gas-phase reaction ZrCp2(OiPr)2 → ZrCp2H(OiPr) + Me2CO
functional: PBE0-D3(BJ)
magnitude of the transition state's imaginary frequency: 216 cm-1
C-H distance in the transition state (breaking bond): 1.836 Å
Zr-O distance in the transition state (breaking bond): 2.762 Å
Zr-H distance in the transition state (forming bond): 1.897 Å

diamond cubic silicon, substitutional Pd atom (Pd_Si), charge -1, spin 1/2, about C1 symmetry, nucleus: Si with 4 Si at 2.35 to 2.36 Å, 6.0 Å from the atom with the most spin
functional: PBEsol on HSE06 geometries
remark: not the lowest state that a search found; the ground state is unsure
net spin on the atom (in its Voronoi cell): 0.026 electrons

TiN(111) with a full monolayer of O at the next-layer N lattice sites and 1/3 ML H bonded to O, reaction OH* + BuPO3H2 → O2P(OH)Bu* + H2O (BuPO3H2 = butylphosphonic acid), 0.93 nm² periodic slab, gas held at 10 Pa
functional: transition-state theory on r²SCAN+rVV10
remark: this method missed its lab check on sticking probabilities; from a constrained structure, not a true saddle; with estimated vibrations
log10 of the net rate per site in s⁻¹, ignoring competing reactions (150 °C): -18.0
log10 of the net rate per site in s⁻¹, ignoring competing reactions (250 °C): -12.7
log10 of the net rate per site in s⁻¹, ignoring competing reactions (350 °C): -11.1
log10 of the net rate per site in s⁻¹, ignoring competing reactions (450 °C): -10.2

anatase-type TiO2 doped with 2 Ti-site Ta and 2 O-site N per 8 formula units, minimum-energy configuration among those examined, symmetry P2221, at zero applied stress, ideal anatase axes ordered a ≤ b
functional: PBEsol on r²SCAN+rVV10 geometries
remark: not checked against measurements
mean Born effective charge of O along a: -3.26 e
mean Born effective charge of O along b: -3.26 e
mean Born effective charge of O along c: -2.91 e
mean Born effective charge of N along a: -4.05 e
mean Born effective charge of N along b: -4.05 e
mean Born effective charge of N along c: -3.75 e

Ti(CH3CH(CH3)O)(CH3C(CH3)O) adsorbed on Al-terminated γ-TiAl(110)
functional: rev-vdW-DF2
shortest bond from adsorbate Ti to surface Ti: 2.57 Å
shortest bond from adsorbate Ti to surface Al: 2.72 Å
shortest bond from adsorbate O to surface Al: 1.89 Å
shortest bond from adsorbate C to surface Al: 2.31 Å
longest C-C bond length within the adsorbate: 1.53 Å
Ti-O bond length within the adsorbate: 1.99 Å

gaseous BiCl2(SH)
functional: PBE0-D3(BJ)
dipole moment: 2.97 D
HOMO energy: -7.84 eV
calculated HOMO-LUMO gap: 5.58 eV
zero-point energy: 28.5 kJ/mol
standard entropy at 298 K: 372 J/(mol K)
harmonic wavenumber of the strongest infrared band: 320 cm-1

In at the Σ3 (112)[1-10] symmetric tilt grain boundary in bcc Mo, most stable site, one solute atom per 0.73 nm²
functional: DFT (r2SCAN)
shortest In-Mo distance from the solute: 2.80 Å
Bader charge of the In solute: -0.09 e
Voronoi volume of the In solute: 17.1 Å³

hydroxylated m-HfO2(-111) surface (OH coverage: 2.3 nm⁻² terminal, 2.3 nm⁻² bridging), band of the bend of OH bonded to two Hf (the 3rd highest in wavenumber of 5 such; one mode per cell) at the reacting site after the step O-H* + HfI4 → O-HfI3* + HI, computational cell 1.3 nm² in area
functional: r²SCAN+rVV10
remark: such values missed their lab check in r2SCAN+rVV10; the product may have lower forms
harmonic wavenumber: 925 cm-1
harmonic wavenumber with D in place of H: 680 cm-1

the gas-phase reaction GaH2Et → GaH2 + Et
functional: a collision-limit estimate on CCSD(T)//PBE0-D3(BJ)
remark: not checked against measurements
log10 of an upper bound on the high-pressure rate constant in s⁻¹ (200 °C): -14.5
log10 of an upper bound on the high-pressure rate constant in s⁻¹ (300 °C): -8.7
log10 of an upper bound on the high-pressure rate constant in s⁻¹ (400 °C): -4.7

*CH2NC + *O → *CHNC + *OH on Ru(0001)
functional: r²SCAN+rVV10//rev-vdW-DF2
remark: not checked against measurements
reaction energy (each species adsorbed separately): 0.54 eV

Lu3Os in Pnma, no. 62, r2SCAN-relaxed structure, c < a < b
functional: DFT (PBEsol)
product ρλ of resistivity and mean free path (constant mean free path, along a): 34.4 ×10⁻¹⁶ Ω m²
product ρλ of resistivity and mean free path (constant mean free path, along b): 30.7 ×10⁻¹⁶ Ω m²
product ρλ of resistivity and mean free path (constant mean free path, along c): 32.6 ×10⁻¹⁶ Ω m²
product ρλ of resistivity and mean free path (constant mean free path, from the conductivity's mean over directions): 32.5 ×10⁻¹⁶ Ω m²

Mg interstitial in a-In2O3, charge q = +2, average of all cells
functional: DFT (r2SCAN)
remark: a learned potential made the glass
Bader charge of Mg (at the transition state of migration): 1.73 e
net spin moment (at the transition state of migration): 0 μB
distance from Mg to its nearest atom (at the transition state of migration): 1.93 Å
strain energy of the glass (at the transition state of migration): 3.79 eV

a-InGaO (In:Ga = 1:1), O atom (bonded to 3 Ga at 1.85 to 2.08 Å), melt-quench model no. 1, without defects
functional: r²SCAN with semicore states
remark: such values missed their lab check; a learned potential made the glass
quadrupole coupling C_Q of ¹⁷O: 5.43 MHz

fluorine incorporated in place of oxygen in an amorphous oxide of In, Ga and Zn in the atomic ratio 4:2:3, fourfold O site in the pristine host, with Zn at 1.94 Å and In at 2.12, 2.24 and 2.28 Å
functional: HISS
remark: a learned potential made the glass; not checked against measurements; one site in one model
transition level below conduction band (+1/-1): -0.13 eV

h-boron nitride, O-for-N substitution (O_N), at the measured lattice, charge 0, spin 1/2, about Cs symmetry, nucleus: N with 3 B at 1.43 to 1.46 Å, 3.88 Å from the atom with the most spin, mean of 2 alike
functional: r²SCAN on HSE06 geometries
remark: in a test radical the isotropic part was over 25% off the all-electron value
isotropic ¹⁴N hyperfine coupling a: 0.49 MHz
axial ¹⁴N hyperfine coupling b (A∥ = a + 2b): 0.12 MHz

YSn2 in Cmcm, no. 63, axis convention c < a < b
functional: DFT (r2SCAN)
lattice constant a: 4.404 Å
lattice constant b: 16.620 Å
lattice constant c: 4.324 Å
expt.: a = 4.398, b = 16.32, c = 4.304 Å (on the paper's own axes)

α-cristobalite SiO2(101) with 4.9 single Si-OH groups per nm², reaction O-SiMe3* + SiH2Cl2 → O-SiH2Cl* + SiMe3Cl (inhibitor's displacement; following O-H* + SiMe3(NMe2) → O-SiMe3* + HNMe2; the grafted Si is bonded to one O of the surface), slab model with a 1.63 nm² lateral cell
functional: transition-state theory on RPBE//r²SCAN+rVV10
remark: not checked against measurements
log10 of the rate of crossing the barrier in s⁻¹ (from the gas at 1 Torr, per free site, 100 °C): -41.8
log10 of the rate of crossing the barrier in s⁻¹ (from the gas at 1 Torr, per free site, 200 °C): -33.1
log10 of the rate of crossing the barrier in s⁻¹ (from the gas at 1 Torr, per free site, 300 °C): -27.4
log10 of the rate of crossing the barrier in s⁻¹ (from the gas at 1 Torr, per free site, 400 °C): -23.4

a-InGaZnO4 (low density, 5.53 g/cc), O atom (neighbours Ga at 1.83 Å (which has 5 O), In at 2.11 Å (6 O), In at 2.13 Å (5 O)), melt-quench model no. 2, without defects
functional: r²SCAN ΔSCF
remark: not checked against measurements; a learned potential made the glass
core-level O 1s binding-energy shift (relative to its element's mean in the defect-free film): -0.50 eV

amorphous InGaZnO_x (In/Ga/Zn molar ratio 2/1/1), O atom (neighbours Zn at 1.98 Å (which has 4 O), In at 2.06 Å (5 O), In at 2.09 Å (6 O)), quenched structure 2, no defects, broadening of 1 eV, energy axis shifted so the ZnO peak matches experiment
functional: LAK with a full core hole on r²SCAN geometries
remark: such values missed their lab check; a learned potential made the glass
onset of the O K-edge absorption (where the cross-section reaches 0.25 Mb): 531.37 eV
centroid of the O K-edge absorption (over 528 to 548 eV): 538.01 eV
peak energy of the O K-edge absorption (1st of 2 peaks): 534.1 eV
peak energy of the O K-edge absorption (2nd of 2 peaks): 537.4 eV

isolated neutral Li–Sb diatomic system, lowest state found, head-on (180° c.m. scattering), c.m. energies
functional: scalar-relativistic ωB97M-V
remark: not checked against measurements
distance of closest approach (at 1 eV): 1.828 Å
distance of closest approach (at 3 eV): 1.659 Å
distance of closest approach (at 10 eV): 1.328 Å
distance of closest approach (at 30 eV): 1.034 Å
distance of closest approach (at 100 eV): 0.761 Å
distance of closest approach (at 300 eV): 0.534 Å

MoBr4(a) + H(a) → MoBr3(a) + HBr(a) on tetragonal MoSi2(112) (Si-terminated)
functional: harmonic transition-state theory on optB88-vdW//rev-vdW-DF2
remark: the same calculation in rev-vdW-DF2 missed its lab check on barriers; only an estimate, as no saddle converged; further bonds break past the saddle
log10 of the forward rate constant in s⁻¹ (200 °C, per site at unit coverages): -1.8
log10 of the forward rate constant in s⁻¹ (300 °C, per site at unit coverages): 0.8
log10 of the forward rate constant in s⁻¹ (400 °C, per site at unit coverages): 2.6
log10 of the backward rate constant in s⁻¹ (300 °C, per site at unit coverages): -0.9

CCN(a) → C2(a) + N(a) on the Si-terminated (111) face of CoSi2
functional: r²SCAN+rVV10//rev-vdW-DF2
remark: not checked against measurements; the surface itself rearranges
reaction energy (each species adsorbed separately): 0.62 eV

reaction SiC* → C* + Si* on Si-terminated tetragonal WSi2(112)
functional: r²SCAN+rVV10//rev-vdW-DF2
remark: not checked against measurements; the surface itself rearranges
reaction energy (each species adsorbed separately): 0.79 eV

gas-phase DEA channel Al(SH)3 + e⁻ → Al(SH)2⁻ + SH
functional: PBE0-D3(BJ)//ωB97X-D3(BJ)
remark: not checked against measurements
thermochemical threshold energy at 0 K: 1.96 eV